compound; space group; system; experiment; theory; remark; result
(001) WRh3 surface; Pmmn; 9.5-Å-thick slab; -; rev-vdW-DF2; -; electron work function 5.04 eV
(100) Y4InSe3 surface; I4/mmm; 11.6-Å-thick slab; -; r2SCAN meta-GGA; -; surface energy γ 0.63 J m⁻²
Pb5SSe3Te; Cm; point defect Pb_Se^0 (site 1 of 3), 30-atom simulation cell; -; HSE06 hybrid DFT; -; "theoretical width of the largest electronic gap close to EF 0.211 eV; theoretical highest occupied to lowest unoccupied eigenvalue gap 0.000 eV"
YAgSn; -; thin (10-10)-oriented layer, roughly 8 Å in thickness, outermost Ag sites occupied by Zn; -; r2SCAN meta-GGA; -; DOS within ~0.2 eV of EF 0.653 states/eV per atom
Ca2MnPd3As4; P-4m2; Zr substituting for Ca, 1 in 8; -; r2SCAN meta-GGA; -; "a-axis lattice constant 4.146 Å; c lattice constant 11.00 Å; doped-site bond distance d_avg, averaged over the 16 nearest neighbours 3.272 Å; relative change in volume per atom -1.415 %"
RhGaSe3; P21/m; -; -; rVV10; doubtful; CBM effective mass 0.37 mₑ
Sr3NBi; P63/mmc; -; Sr3NBi (Pm-3m): band gap = 0.89 eV (powder, diffuse reflectance); HSE06 hybrid DFT; -; "theoretical width of the largest electronic gap close to EF 0.845 eV; theoretical highest occupied to lowest unoccupied eigenvalue gap 0.845 eV"
Ti4NbAl11; P4mm; point defect Ta_Nb, 1-in-4 replacement; -; MS1; doubtful: it includes the strain energy of another functional's geometry; substitution energy 0.27 eV
Na16Ba6N; Im-3m; point defect Va_Ba^0, pure-element reservoirs, 46-atom supercell; -; PET-OMat-S (machine-learned potential); -; ΔEf 0.50 eV
V3Sn5Ge; C2; -; -; PBEsol+DMFT; -; "largest local d moment surviving at long times in the paramagnet 0.822 μ_B; maximum equal-time d-shell moment 2.192 μ_B; mass enhancement factor 1.732"
Mg5Pd4Sn; P4/mmm; In substituting for Mg (site 3 of 3), 1 in 20; -; r2SCAN meta-GGA; -; DOS within ~0.4 eV of EF 0.309 states/eV per atom
(10-11) Cu3Ge surface; P63/mmc; 12.2-Å-thick slab; Cu3Ge (ε1, orthorhombic, Pmmn): work function = 4.47 eV (film, epitaxial on c-plane sapphire, average, calibrated against HOPG, KPFM); HSE06 hybrid DFT; -; electron work function 4.40 eV